HSE06 run on CsEuF3 (space group Pm-3m), Ca substituting for Eu, 1 in 8 (remark: doubtful: it includes the strain energy of another functional's geometry) finished: substitution energy = -0.50 eV
PBEsol+DMFT run on hexagonal Mn12Cu11AuGa12 (space group P-62m) finished: largest lasting moment of a d shell in the paramagnet = 3.114 μB, largest instantaneous moment of a d shell = 3.359 μB
r2SCAN run on monoclinic In3Al2AsSb4 (space group C2) finished: hole mass (harmonic mean over directions) = 0.113 m_e
HISS run on TaMo8 (space group I4/mmm), (110) surface, 13.3 Å film finished: density of states within about 0.2 eV of the Fermi level = 0.485 states/eV per atom
HSE06 run on rhombohedral Au3SnBi3 (space group R-3) finished: theoretical band gap = 0.00 eV
PET-OMAD-S (machine-learned potential) run on tetragonal ZrPd5Zn4 (space group P4/mmm), Al substituting for Zn (AlZn) (site 2 of 2), 1 in every 16 substituted finished: substitution energy = -0.70 eV
PBEsol run on tetragonal ZrMnRh2 (space group P4/mmm), neutral Rh vacancy (VRh), 32 atoms/cell (remark: not the ground state) finished: density of states within about 0.4 eV of the Fermi level = 0.555 states/eV per atom, spin polarisation near the Fermi level = -15.63 %, net spin moment of the cell = 35.56 μB
PET-OMat-S (machine-learned potential) run on LaAu9Zn3 (space group P-1), neutral Au vacancy (12-fold site), 26-atom cell, from the pure elements finished: formation energy = 0.59 eV
r2SCAN+D3(BJ) run on orthorhombic CuHgSeBr (space group Pmma), Sb substituting for Hg (SbHg) (site 2 of 2), 1 in every 8 substituted finished: net spin moment of the cell = 0.925 μB, largest spin moment on one atom = 0.178 μB
r2SCAN0 run on trigonal CdZn2S2Te (space group P3m1), neutral Te vacancy (VTe), 24 atoms/cell finished: theoretical widest gap near the Fermi level = 2.367 eV, theoretical gap between filled and empty levels = 2.367 eV
WC run on monoclinic InAl3As3Sb (space group Pm), neutral As vacancy (VAs) (next to 4 Al), 32 atoms/cell (remark: doubtful: the moment doesn't fit the electron count, so bands are partly filled on this k-mesh) finished: net spin moment of the cell = 0.776 μB, largest spin moment on one atom = 0.191 μB
HSE06 run on trigonal YPt2Al3 (space group P-3m1) (remark: doubtful) finished: density of states within about 0.4 eV of the Fermi level = 0.301 states/eV per atom
MS-B86bl run on orthorhombic Ba3ZrTi2O9 (space group Amm2), neutral Ba vacancy (VBa) (site 2 of 2), 30 atoms/cell finished: net spin moment of the cell = 1.996 μB, largest spin moment on one atom = 0.391 μB
LDA run on CoCu3Al (space group I4mm), (110) surface, 5.6 Å film finished: theoretical band gap = 0.00 eV
PBEsol run on half-Heusler TiPtGe (space group F-43m), vanadium substituting for Ti, 1 in every 8 substituted finished: substitution energy = 1.82 eV
HSEsol run on cubic V2Al3(0 0 1) surface (space group P4132), 11.6 Å thick film finished: work function = 4.27 eV
PBEsol run on tetragonal CoPt5Cu4 (space group P4/mmm) finished: volume = 13.2 Å³/atom
optB88-vdW run on hexagonal Hf3AuCu2Zn3(10-10) surface (space group P-62m), 12.0 Å thick film finished: density of states within about 0.2 eV of the Fermi level = 0.912 states/eV per atom
MACE-MPA-0+D3(BJ) (machine-learned potential) run on orthorhombic CdSnO3(1 0 0) surface, 11.2 Å thick film finished: surface energy = 1.47 J/m2
HSE06 run on Th2S2SeH2, Ce substituting for Th (CeTh) in a sheet, dopant: Ce, 12.5% (remark: doubtful) finished: electron affinity = 5.47 eV
PBEsol run on monoclinic Cd2V2O7 (space group C2/m) finished: volume = 13.9 Å³/atom [experimental value: Cd2V2O7 (P-1): volume 12.79 Å³/atom (296 K, diffraction)]
LDA run on Sr4Mg3Ag (space group P4/mmm), (110) surface, 11.4 Å film (remark: doubtful: it includes the strain energy of another functional's geometry) finished: surface energy = 0.73 J/m2
DD-RSH-CAM run on ε-In2S3 finished: theoretical widest gap near the Fermi level = 1.538 eV, theoretical gap between filled and empty levels = 1.538 eV [experimental value: In2S3 (beta, tetragonal, I41/amd): band gap 2.0 eV (single crystal, optical absorption)]
PBEsol run on monoclinic Ga6PAs5 (space group Cm) finished: volume = 22.2 Å³/atom